Task: estimate the DFT (PBE) result for Si3B2O6(BO3)2 in C2.
Answer: net moment 0.0 μB per atom

Q: What does DFT (PBE) give for K2ReI6 in Fm-3m?
A: The volume is 42 Å³ per atom.
Experiment gives K2ReI6 (Pc) a volume of 38.75 Å³/atom (295 K, diffraction).

Task: estimate the r2SCAN meta-GGA result for TbIn6Al in Fm-3m (remark: 4f moments left out).
Answer: net moment 0.0 μB per atom

Task: estimate the r2SCAN meta-GGA result for Sc2Ni2Hg in Cmmm.
Answer: bulk modulus 101 GPa

Task: estimate the r2SCAN meta-GGA result for HoAu3 in P63/mmc (remark: 4f moments left out).
Answer: net moment 0.0 μB per atom

Task: estimate the r2SCAN meta-GGA result for Zr2Co2In in P4/mbm.
Answer: energy of formation -0.3 eV per atom

Task: estimate the r²SCAN+U+rVV10 result for Bi2MnGaO6 in Cm.
Answer: largest atomic moment 3.29 μB, magnetisation 0.36 T and lead of parallel spins over the best other order 9.1 meV per magnetic atom

Task: estimate the DFT (PBE) result for Sr4Fe3PtO12 in Im-3m.
Answer: volume 12 Å³ per atom

Task: estimate the r²SCAN+U result for Ca2CrWO6 in P21/c.
Answer: energy of formation -2.8 eV per atom

Task: estimate the r²SCAN+D4 result for SeO2Cl2 in P21/c.
Answer: energy of formation -0.4 eV per atom

Q: What does r2SCAN meta-GGA give for VO in Pm-3m?
A: The calculated band gap is 0.0 eV.

Task: estimate the an independent-particle absorption spectrum (r²SCAN+U, shifted to HSE06's gap) result for TlCrF3 in I4/mcm (gap: HSE06, wavelength: 589, thickness: 500).
Answer: calculated height of the onset of absorption above the band gap 0.23 eV, spread of the onset of absorption between polarisations 0.01 eV, absorption coefficient at 589 nm 0.00 per μm, limiting solar efficiency of a film 500 nm thick 8.6 %, refractive index at 589 nm 1.95 and birefringence at 589 nm 0.117

Q: What does r2SCAN meta-GGA give for SrMnBiF in P4/nmm?
A: The volume is 23 Å³ per atom.

Task: estimate the HSE06 hybrid DFT result for LaHfO2N in I212121.
Answer: net moment 0.0 μB per atom

Task: estimate the r2SCAN meta-GGA result for Fe3Co4Si in Im-3m.
Answer: energy of formation -0.3 eV per atom

Task: estimate the r²SCAN+rVV10 result for V2MoO8 in P1 (no spin).
Answer: volume 13 Å³ per atom
In the lab, V2MoO8 (Cmm2) shows a volume of 13.18 Å³/atom (diffraction).

Q: What does r2SCAN meta-GGA give for Na2UTe2O10 in C2/m?
A: The energy of formation is -1.9 eV per atom.

Task: estimate the r2SCAN meta-GGA result for TlFeF6 in R-3.
Answer: largest atomic moment 4.02 μB, magnetisation 0.00 T and lead of parallel spins over the best other order -13.4 meV per magnetic atom

Q: What does HSE06 hybrid DFT give for Li2BrCl3 in R-3m?
A: The calculated band gap is 3.0 eV.

Q: What does r²SCAN+U give for Mg2Mn3Fe7O16 in Pm?
A: The volume is 11 Å³ per atom.

Task: estimate the r2SCAN meta-GGA result for antifluorite Rb2S in Fm-3m.
Answer: volume 39 Å³ per atom
Experimentally, it has a volume of 37.31 Å³/atom (diffraction).

Q: What does PET-OMAD corrected by PBEsol, by heating in classical dynamics give for BeV2O6 in I4/mmm (temperature: 800)?
A: The temperature of its mean structure's first change of symmetry in dynamics under a potential corrected by DFT is 75 K.

Q: What does r2SCAN meta-GGA give for La2CoGeSb in P4/nmm (remark: the magnetic order is undecided)?
A: The largest atomic moment is 1.72 μB, the magnetisation is 0.15 T, the size of the spin polarisation at Fermi level is 12 % and the lead of parallel spins over the best other order is 0.0 meV per magnetic atom.

Q: What does r2SCAN meta-GGA give for Rb2SiF6 in Fm-3m?
A: The volume is 16 Å³ per atom.

Q: What does r²SCAN+rVV10 give for K3MnS4 in P-6?
A: The volume is 29 Å³ per atom.

Q: What does DFT (PBE) give for Lu2TeO6 in P-31c?
A: The energy of formation is -2.4 eV per atom.

Task: estimate the linear response in PBEsol result for La3Al in Pm-3m.
Answer: electron-phonon coupling λ 1.64
In experiments on it, the electron–phonon coupling constant is 0.88 (single crystal, by McMillan's formula, McMillan equation).

Task: estimate the DFT (PBE) result for BaYMn2O6 in Pmma.
Answer: net moment 0.0 μB per atom

Q: What does r²SCAN+rVV10 give for HgS in C2/c?
A: The energy of formation is -0.2 eV per atom.
Measurements on HgS (α (cinnabar), P3121) find a formation enthalpy of -58.2 kJ/mol (298 K).

Task: estimate the r2SCAN meta-GGA result for BeAl2O4 in Fd-3m.
Answer: energy of formation -3.2 eV per atom
In the lab, BeAl2O4 (Pnma) shows a formation enthalpy of -2301 kJ/mol, or -3.407 eV/atom (298 K, Kubaschewski's thermochemical tables).

Q: What does HSE06 hybrid DFT give for CaTiN2 in P4/nmm?
A: The calculated least direct gap is 1.98 eV, the density is 3.60 g/cm³ and the energy above competing phases is -102 meV/atom.

Q: What does r2SCAN meta-GGA give for LiPb2CuO4 in I4mm?
A: The net moment is 0.0 μB per atom.